Calculated properties

HSE (33% exact exchange) defect and phase energies in mass action run on phosphorus-doped ZnTe with a dopant concentration of 10^17.65 cm⁻³, grown at 450 °C and anion share 0.31 finished: supersaturation (μ − μ_sat) = -0.0678 eV
r²SCAN run on trigonal PdAuSn₂ (P3̄m1, No. 164) finished: magnetic moment per atom = 0.0 μB/atom
r²SCAN run on monoclinic Ni₁₁Bi₃As₁₀ (P2₁/m, No. 11) finished: crystal density = 8.66 g/cc, energy above the convex hull of competing phases = 38 meV/atom, cohesive energy = 3.84 eV atom⁻¹, electronic DOS g(EF) = 0.49 per eV per atom
r²SCAN run on monoclinic WON (P2₁/c, No. 14) finished: K0 = 251 GPa
LDA against the same mixture run on KRhP (P4/nmm), compare: mixture finished: formation energy with respect to competing phases (LDA) = -26 meV/atom
r²SCAN run on hexagonal KNaO₂ (P6₃/mmc, No. 194) finished: magnetic moment per atom = 0.0 μB/atom
GW (G₀W₀@r2SCAN) run on CdAlBSe4 (I-4) finished: computed energy band gap = 3.6 eV
HSE06+D3 run on defect chalcopyrite CdAl₂S₄ (I4̄, No. 82) finished: computed energy band gap = 4.1 eV; vs experimental value: band gap 3.82 eV (single crystal, 295 K, transmittance and reflectance)
r²SCAN run on tetragonal MgPd₅ (P4/mmm, No. 123) finished: magnetic moment per atom = 0.0 μB/atom
Quantum ESPRESSO (PBE, charged gate) run on 2% tensile-strained Br–Si₂–Br slab with a sheet electron concentration of 25×10¹² cm⁻² finished: Stark contribution to the band-gap shift = -9 meV
HSE06 configuration-coordinate curves (equal parabolas), with PBE+U band edges corrected to HSE06 run on Hg-doped Al₁₂Ga₂₀In₄N₃₆ finished: hole capture barrier ΔEb = 0.408 eV
GGA-PBEsol run on AlIn₃As₄ on +0%-strained AlGa₃Sb₄ (cation first) finished: barrier strain magnitude = 2.33 %
GGA-PBE run on H–Si(NH)–O–Si–CH3 dimers finished: strain plus steric repulsion energy = 1.14 eV per dimer, E_ion = 4.19 eV
r²SCAN run on K7LiSc8Cl16F16 (Fmm2) finished: K0 = 24 GPa
r²SCAN run on orthorhombic Rh₃Cd₂Ge (Cmmm, No. 65) finished: magnetic moment per atom = 0.0 μB/atom
r²SCAN run on tetragonal LaB₂C₂ (P4/mbm, No. 127) finished: volume per atom = 12 Å^3/atom; vs experimental value: volume 11.55 Å³/atom (diffraction)
r²SCAN run on hexagonal NaH (P6₃/mmc, No. 194) finished: volume per atom = 14 Å^3/atom; vs experimental value: NaH (Fm-3m): volume 14.53 Å³/atom (diffraction)
Our DFT code (PBEsol) run on GaN: GaN with 1 C and 1 Mg added, and 2 Ga and 1 N removed, in charge state −2, structure 6503fc finished: total energy change from the initial state = -1.12 eV
RPBE run on tetragonal SmCo₂B₂ (001) (I4/mmm, No. 139) finished: energy of nitrogen adsorption with the revised Perdew–Burke–Ernzerhof (RPBE) functional = -1.20 eV
r²SCAN run on orthorhombic LaBS₃ (Pna2₁, No. 33) finished: volume per atom = 21 Å^3/atom
G₀W₀@r2SCAN, with the vacuum from r2SCAN run on orthorhombic TlPO₄ (021) (Pnma, No. 62) finished: E_vac − E_VBM at the G0W0 level = 9.05 eV, depth of the G0W0 quasiparticle conduction band edge below the vacuum level = 5.61 eV
r²SCAN run on tetragonal BaRh₂B₂ (001) (I4/mmm, No. 139) finished: electron work function = 2.1 eV
r²SCAN run on TlBiO2 (C2/c), (010) surface finished: ionisation potential from a semi-local functional = 4.58 eV, χ (semilocal DFT) = 2.82 eV
golden rule on k·p from HSE with spin-orbit coupling, exact exchange interpolated by composition run on GaIn₃As₄ deformed to −1.5% strain finished: B_rad = 0.812 10⁻¹⁰ cm³/s